Formula, measured, Theory, Mean atomic volume [Å³ per atom]
beta-NiGa, volume 12.02 Å³/atom (diffraction), revPBE, 13